Simulation summary

crystal; space group; theory; remark; volume [Å³ per atom]; expt.
HfNb2MoC4; #12; r²SCAN; -; 11.3; -
Ti2Fe3Sb2; R3m; r²SCAN; -; 14.7; -
Sn3S4Se2; C2/m; rev-vdW-DF2; -; 24.2; -
La2AlSi; #26; PET-OMAD-S (machine-learned potential); -; 26.3; -
Zn4In4Ga3Ge; #1; r²SCAN; -; 19.9; -
Ca3TeC3; #187; rSCAN; -; 20.5; -
W2C (ditungsten carbide); #162; GGA-PBEsol; -; 12.3; -
Nb3VO10; Pm; rev-vdW-DF2; -; 12.5; -
Zn4Al; #166; GGA-PBEsol; -; 14.6; -
KRb2Ag3O6; #10; r2SCAN-L; -; 16.9; -
cubic cobalt diselenide; #205; r²SCAN; -; 16.3; volume = 16.76 Å³/atom (diffraction)
Ag2SbS3; #44; r2SCAN+SOC; -; 24.1; -
Cr4Co3IrC2; #8; SevenNet-l3i5 (machine-learned potential); -; 10.6; -
MnCo3Ni4Al8; #139; rVV10; -; 12.0; -
Pt8ZnIn5Ga2; Amm2; PET-OMAD-S (machine-learned potential); -; 16.4; -
TaNbS5; #5; PET-OMAD-S (machine-learned potential); -; 20.3; -
HoAuPb; #216; r²SCAN; -; 26.8; volume = 25.27 Å³/atom (diffraction)
HfBi2; #129; OFR2; -; 26.3; -
TiVNi2SiGe3; #12; GGA-PBEsol; -; 13.2; -
Zn2Al3GaSe8; #166; GAM; -; 22.9; -
SrAuAs; P63/mmc; r²SCAN; -; 24.8; -
MoFe4Rh; #216; r²SCAN; doubtful; 12.6; -
Ta5WMo6; #71; PET-OMat-S (machine-learned potential); -; 16.7; -
ZrTa7C4; #156; MACE-MPA-0 (machine-learned potential); -; 14.1; -
Ba2CaIn2Sb4; #12; r²SCAN; -; 33.7; -
CoFe; #221; r²SCAN; -; 11.4; volume = 11.66 Å³/atom (diffraction)
AlNbO4 (aluminum niobate); #18; GGA-PBEsol; -; 10.1; -
TaNb4; #87; HSE03; -; 17.9; -
In3GaSe3S; #26; PET-OMat-S+D3(BJ) (machine-learned potential); -; 27.5; -
Ga2Al3P5; R3m; GGA-PBEsol; -; 20.3; -
SrMnF6; R-3m; PBEsol+U; -; 12.3; -
BeGaSiN3; #9; GGA-PBEsol; -; 9.3; -